Al7As3PSb3 in P1 was studied in PBE (remark: doubtful), where its electron band mass equals 0.34 m_0.

ordered Sn₀.₅Ge₀.₁₂₅Si₀.₃₇₅ in Pmm2 was studied in PET-OMat-S (machine-learned potential), where its formation energy from the elements equals 0.1 eV per atom.

PbSc₂TiO₆ in R32 (at 3 GPa) was studied in r²SCAN, where its cell volume per atom equals 13 A^3/atom.

Within r2SCAN+rVV10, Ba₃FeN₃ in P6₃/m is found to have a maximum atom-resolved spin moment of 1.714 μB.

Within r²SCAN, merenskyite (palladium ditelluride) (+2.4% biaxial strain in the (0001) plane) is found to have an average DOS within approximately ±0.2 eV of the Fermi level of 0.463 states/eV per atom, a mean Fermi speed of 6.415 10⁵ m/s, an E_strain of 10.77 meV/atom and an average in-plane stress (tensile positive) of 2.837 GPa.

ZnCu₂ in I4/mmm (+2% biaxial strain in the (001) plane) was studied in r²SCAN, where its cell volume per atom equals 12 A^3/atom.

Mg₃Cd₄HgSe₈ in Pm (+2% biaxial strain in the (010) plane) was studied in TPSS, where its theoretical band gap Eg equals 0.9 eV.

Within PBEsol, ZrFeBC in P4mm is found to have an average DOS within approximately ±0.2 eV of the Fermi level of 0.448 states/eV per atom, a spin polarization near EF of -56.21 % and a maximum atom-resolved spin moment of 0.978 μB.

Within HSE03, ordered Zr₀.₅Ti₀.₅O₂ in C2/m (+1.5% biaxial strain in the (010) plane, other dimensions held) is found to have a theoretical direct band gap of 4.844 eV. Experimentally, unstrained Zr0.5Ti0.5O2 (alloy, Pbcn) has a band gap of 3.65 eV (diffuse reflectance at room temperature).

NbCo₄Ni₃Si₄ in Pm was studied in PET-OMat-S (machine-learned potential), where its incompressibility equals 190 GPa.

zirconium orthosilicate (ZrSiO₄) in P2₁/c was studied in PBEsol, where its mean Zr-site bond distance (CN = 6) equals 2.086 Å.

Within LDA, Rh₅PtB₆ in R32 (+1% biaxial strain in the (0001) plane) is found to have an average DOS within approximately ±0.4 eV of the Fermi level of 0.239 states/eV per atom.

Within PBEsol, NiRhCo in P3m1 (remark: doubtful) is found to have a cell volume per atom of 12 A^3/atom.

NbTi3Si4 in Pmmm was studied in r²SCAN, where its cell volume per atom equals 15 A^3/atom.

Within LDA, ordered In₀.₇₅Ga₀.₂₅Se in P3m1 (remark: doubtful: it includes the strain energy of another functional's geometry) is found to have a formation energy from the elements of -0.5 eV per atom.

Li₂BiSbO₆ in R3 (+1.6% biaxial strain in the (0001) plane) was studied in PBEsol (remark: doubtful), where its directional harmonic mean hole mass ⟨1/mh*⟩⁻¹ equals 3.354 m_0.